Computed values

NbWSe4 (P-6m2)
functional: PBE+D3(BJ)
electronic density of states near the Fermi level (within about 0.4 eV): 0.402 states/eV per atom

SrAl4 (I4/mmm), Al-site In (InAl) (4-fold site), 1 in 20
functional: WC
electronic density of states near the Fermi level (within about 0.4 eV): 0.289 states/eV per atom

PtPdTe2Se2 (Pm), neutral Pt-on-Se antisite (next to 1 Pd and 2 Pt), 24-atom cell
functional: LDA
electronic density of states near the Fermi level (within about 0.4 eV): 0.373 states/eV per atom

ZrTiSi2 (P2_1/m), Si-site Zn (ZnSi) (next to 2 Si, 4 Ti and 3 Zr), under +1% of biaxial strain in the (100) plane (on the ordered crystal's own axes), 25% Zn
functional: PBEsol
electronic density of states near the Fermi level (within about 0.4 eV): 0.598 states/eV per atom

In5PSb4 (R3m)
functional: PBEsol
remark: doubtful: it relaxed to a cell whose proportions differ from the given one's by over 8%
electronic density of states near the Fermi level (within about 0.4 eV): 0.057 states/eV per atom

CrVS4 (P-6m2), neutral S-site vacancy (v_S) (next to 3 V), 24-atom cell
functional: PBE+D3(BJ)
electronic density of states near the Fermi level (within about 0.4 eV): 0.284 states/eV per atom
maximum spin magnetic moment on a single atom: 0.002 μ_B

Si2CGe (P-4m2)
functional: PBEsol
electronic density of states near the Fermi level (within about 0.4 eV): 0.145 states/eV per atom

TaMoN (P4/nmm), N-site P (PN), 1 in 8
functional: RPBE
electronic density of states near the Fermi level (within about 0.4 eV): 0.280 states/eV per atom

Th (Fm-3m)
functional: PBEsol
electronic density of states near the Fermi level (within about 0.4 eV): 1.360 states/eV per atom

Ru2NiAl3 (Cmmm)
functional: PBEsol
electronic density of states near the Fermi level (within about 0.4 eV): 0.313 states/eV per atom

WMo2VO8 (Cm)
functional: rVV10
remark: doubtful
electronic density of states near the Fermi level (within about 0.4 eV): 0.171 states/eV per atom

Ga2NAs (R3m)
functional: PBE
electronic density of states near the Fermi level (within about 0.4 eV): 0.130 states/eV per atom

C40 TaGe2
functional: LAK
electronic density of states near the Fermi level (within about 0.4 eV): 0.303 states/eV per atom

TiPtSeS2Te, sheet
functional: r2SCAN
remark: doubtful
electronic density of states near the Fermi level (within about 0.4 eV): 0.213 states/eV per atom

Li9Al4 (P-1), Al-site Si (SiAl) (site 2 of 2), 1 in 8
functional: PBE
electronic density of states near the Fermi level (within about 0.4 eV): 0.244 states/eV per atom

NbV (Pm-3m)
functional: PBE
electronic density of states near the Fermi level (within about 0.4 eV): 1.601 states/eV per atom
ħω_p (directional average): 8.167 eV
⟨ρλ⟩ (orientational average): 3.724 10⁻¹⁶ Ω m²
alloy formation energy referenced to the Im-3m phases of vanadium and niobium: 50.96 meV per atom

CuInAlO4 (R3m)
functional: PBEsol
electronic density of states near the Fermi level (within about 0.4 eV): 0.317 states/eV per atom
spin polarisation near the Fermi level: -62.89 %
maximum spin magnetic moment on a single atom: 0.609 μ_B

PdNiSi (P31m), Si-site Ga (GaSi) (next to 3 Ni and 6 Pd), 1 in 9
functional: optB88-vdW
electronic density of states near the Fermi level (within about 0.4 eV): 0.278 states/eV per atom

TaMnRuAl (F-43m), Cu substituting for Mn, 25% Cu
functional: BLYP
remark: doubtful
electronic density of states near the Fermi level (within about 0.4 eV): 0.544 states/eV per atom

φ-AgIn2 (I4/mcm), neutral N at an interstitial site (N_i), 24-atom cell
functional: r2SCAN
electronic density of states near the Fermi level (within about 0.4 eV): 0.373 states/eV per atom

LiAg2 (P-3m1), Li-site Cd (CdLi), 1 in 9
functional: PBE+D4
electronic density of states near the Fermi level (within about 0.4 eV): 0.267 states/eV per atom

Al4NAs2Sb (Pmm2), P substituting for As (site 1 of 2), 1 in 8
functional: PBEsol
electronic density of states near the Fermi level (within about 0.4 eV): 0.102 states/eV per atom

TiPt3SSe7 (Pm), neutral S-on-Pt antisite (SPt) (next to 2 S and 4 Se), 24-atom cell
functional: r2SCAN+rVV10
remark: doubtful: the average over energy may be far from the value at the Fermi level itself, and can even change the other way
electronic density of states near the Fermi level (within about 0.4 eV): 0.203 states/eV per atom

Hf3TiN4 (I4/mmm), N-site P (PN) (next to 4 Hf and 2 Ti), 1 in 16
functional: WC
electronic density of states near the Fermi level (within about 0.4 eV): 0.370 states/eV per atom

bcc Fe
functional: PBE
electronic density of states near the Fermi level (within about 0.4 eV): 0.931 states/eV per atom
spin polarisation near the Fermi level: 30.10 %
maximum spin magnetic moment on a single atom: 2.102 μ_B
experiment: ordered moment = 2.2 μB (for Fe, neutron scattering)

TaMo4 (I4/m), Ta-site Zr (ZrTa), 1 in 5
functional: LDA
electronic density of states near the Fermi level (within about 0.4 eV): 0.531 states/eV per atom

Ba3TaTi2O9 (P4/mmm), neutral Ti interstitial, 30-atom cell
functional: PBE
electronic density of states near the Fermi level (within about 0.4 eV): 0.344 states/eV per atom

CsCl-type CoAl, Co-site Ir (IrCo), 1 in 16
functional: PW91
remark: doubtful
electronic density of states near the Fermi level (within about 0.4 eV): 0.445 states/eV per atom

CsCoCl3 (P63/mmc)
functional: PBE
remark: doubtful
electronic density of states near the Fermi level (within about 0.4 eV): 0.545 states/eV per atom
spin polarisation near the Fermi level: -95.74 %

RuO2 (P42/mnm), neutral C interstitial, 24-atom cell
functional: LDA
electronic density of states near the Fermi level (within about 0.4 eV): 0.539 states/eV per atom

W2MoSi6 (C2/m), neutral Si-site vacancy (VSi) (next to 3 Mo, 5 Si and 2 W), 27-atom cell
functional: PBEsol
electronic density of states near the Fermi level (within about 0.4 eV): 0.353 states/eV per atom

TiTaAl6 (Cmmm), neutral Ta-site vacancy (VTa), 32-atom cell
functional: PBEsol
electronic density of states near the Fermi level (within about 0.4 eV): 0.336 states/eV per atom